Calculated properties

According to SOGGA, ordered InAs$_{0.8}$Sb$_{0.2}$ in #119 has a volume of 29.1 A^3/atom.
According to DFT-HSE06, GaHg$_{2}$CuTe$_{4}$ in #8 has a calculated band gap of 0.25 eV.
At the DFT-HSE06 level, B2 InPd (-2% equibiaxial strain in (111)) (remark: without LO-TO splitting) shows a highest-frequency Γ mode without LO–TO splitting of 158 1/cm.
According to DFT-r2SCAN, AgLiAu$_{6}$ in #65 (ε_[010] = -0.75%, uniaxial) has a density of states within about 0.2 eV of the Fermi energy of 0.278 states/eV per atom, a strain energy E$_{s}$ of 0.130 meV per atom and a uniaxial stress (tension positive) of -0.380 GPa.
According to DFT-HSE06, Al$_{2}$Ga$_{2}$In$_{3}$P$_{7}$ in #119 (constrained to the In$_{3}$Ga$_{2}$Al$_{2}$As$_{7}$ lattice) has an average nearest-neighbor distance of 2.519 Å and an average P-site bond length (4 nearest neighbors) of 2.541 Å.
At the DFT-r2SCAN level, ScIrCo4 in F-43m (remark: without LO-TO splitting) shows a highest-frequency Γ mode without LO–TO splitting of 335 1/cm.
At the DFT-HSE06 level, NbO in #221 (remark: without LO-TO splitting) shows a highest-frequency Γ mode without LO–TO splitting of 512 1/cm.
At the DFT-r2SCAN level, Cu$_{3}$Te$_{2}$ in #99 (constrained to the Ag$_{3}$Te$_{2}$ lattice) shows an average nearest-neighbor distance of 2.575 Å and an average distance from the Cu site to its first coordination shell of 2.804 Å.
Experimentally, unstrained CuYO2 (phase not stated) has an optical gap of 3.5 eV. According to GW (G₀W₀@r2SCAN), 2H-CuYO$_{2}$ ((0001) in-plane biaxial strain of +1%, no out-of-plane cell relaxation) has a calculated band gap of 3.65 eV.
At the DFT-r2SCAN level, ZnMnSi in #129 (remark: not the ground state) shows a net magnetic moment μ of 0.74 μB per atom.
At the DFT-HSE06 level, Al$_{2}$Cd$_{3}$ZnSrBaSi$_{2}$ in #1 shows a calculated band gap of 0.00 eV.
According to DFT-PBEsol, Al$_{2}$PdIr$_{2}$FeTi$_{2}$ in #115 has a volume of 13.7 A^3/atom.
When Li3P (P63/mmc) is measured, the volume is 14.63 Å³/atom (167 K, diffraction). According to PET-OMat-S+D3(BJ) (machine-learned potential), hexagonal Li3P in P63/mmc has a volume of 13.4 A^3/atom.
According to DFT-PBEsol, TaGdO$_{4}$ in #13 ([010]–[100] shear strain: +3%) has a lowest zone-center optical phonon frequency (negative if imaginary) of 105.2 1/cm.
When unstrained SnMgN2 (alloy, Fm-3m) is measured, the band gap is 2.3 eV. According to r2SCAN0, SnMgN$_{2}$ in #8 (constrained to the MgGeN$_{2}$ lattice) has a calculated direct gap E$_{g}$,dir of 3.301 eV.
According to DFT-PBEsol, MgPd3Au2 in P-3m1 (on the lattice of MgPd3Cu2) has a density of states within about 0.2 eV of the Fermi energy of 0.200 states/eV per atom.
At the OFR2 level, Mg2Cd3S3Se2 in R3m (-1.5% biaxial strain in the (0001) plane) shows a volume of 24.7 A^3/atom.
According to DFT-HSE06, Y$_{2}$Ga$_{2}$BN$_{5}$ in #44 has an enthalpy of formation of -0.55 eV atom⁻¹.
According to DFT-PBEsol, ordered InP$_{0.25}$Sb$_{0.75}$ in #38 has a θ$_{D}$^el of 207.4 K.
At the SCAN level, SnSiC$_{3}$ in #166 shows a density of states within about 0.2 eV of the Fermi energy of 0.108 states/eV per atom.
At the AM05 level, Al$_{2}$NiIr$_{2}$Zr$_{3}$Mg in #38 shows an enthalpy of formation of -0.69 eV atom⁻¹.
Measurements on TiB2 (P6/mmm) find a shear modulus of 262.6 GPa (single crystal, 300 K, rectangular parallelepiped resonance), a Young's modulus of 540 GPa (C32 hexagonal), a C11 of 660 GPa (single crystal, dynamic resonance), a C12 of 56.5 GPa (single crystal, 300 K, rectangular parallelepiped resonance) and a C13 of 95.25 GPa (single crystal, 300 K). At the DFT-PBEsol level, hexagonal TiB$_{2}$ shows a density of states within about 0.4 eV of the Fermi energy of 0.131 states/eV per atom, a Hill-averaged shear modulus G$_{H}$ of 271.4 GPa, a VRH-averaged elastic modulus E of 607.2 GPa, an elastic constant C$_{11}$ of 679.1 GPa, an elastic constant C$_{12}$ of 71.10 GPa and an elastic constant C$_{13}$ of 108.1 GPa.
According to SevenNet-l3i5 (machine-learned potential), In$_{2}$ScY$_{2}$ in #71 (remark: doubtful: it relaxed to a cell whose proportions differ from the given one's by over 8%) has a bulk modulus K of 59 GPa.
According to DFT-r2SCAN, CdZnSSe in #8 (under an applied pressure of 0.5 GPa) has a volume of 23.8 A^3/atom.
At the SevenNet-0 (machine-learned potential) level, CoTi$_{2}$Ge in #216 shows a volume of 14.2 A^3/atom.
At the HSE06+D3(BJ) level, SnPtTe$_{3}$S in #156 (ε_[11$\bar{2}$0] = +1%, uniaxial) (remark: without LO-TO splitting) shows a highest-frequency Γ mode without LO–TO splitting of 250 1/cm.
According to vdW-DF-C09, Li2LuO6I in R-3 (at 8 GPa) has a volume of 10.8 A^3/atom.
At the optB88-vdW level, ordered Hf$_{0.5}$Zr$_{0.5}$B in #123 (constrained to the HfZrC$_{2}$ lattice) shows a density of states within about 0.2 eV of the Fermi energy of 0.511 states/eV per atom and a Fermi-surface average of v$_{F}$ of 6.896 10⁵ m/s.
At the DFT-PBEsol level, YIn5O9 in Cm (remark: doubtful) shows an average ε$_{∞}$ of 5.247 and an orientationally averaged refractive index in the long-wavelength limit of 2.291.
According to MS0, C49 TiSi2 in Cmcm has a density of states within about 0.2 eV of the Fermi energy of 0.242 states/eV per atom.
According to rVV10, HfH$_{2}$SeS in #12 has a volume of 19.9 A^3/atom.
According to DFT-r2SCAN, Zn$_{3}$Ca$_{2}$SrBa$_{6}$ in #35 (remark: without LO-TO splitting) has a highest-frequency Γ mode without LO–TO splitting of 140 1/cm.